First-principles data

Crystal	Space group	System	Functional	V/N [Å3/atom]	experiment
Ba2SrTi3O9	Cmmm	at 8 gigapascals	rigid-ion Morse (force field)	12.0	-
ordered MnSe0.5Te0.5	P-6m2	-0.5% (11-20) biaxial strain	PET-OMat-S (machine-learned potential)	21.1	-
C54-TiSi2	-	-1% (001) biaxial strain	BLYP	14.9	unstrained TiSi2 (Fddd): volume = 14.14 Å³/atom (diffraction)
Sn3PtS7Se	R3m	+1% uniaxial deformation along [0001]	DFT-PBEsol	23.1	-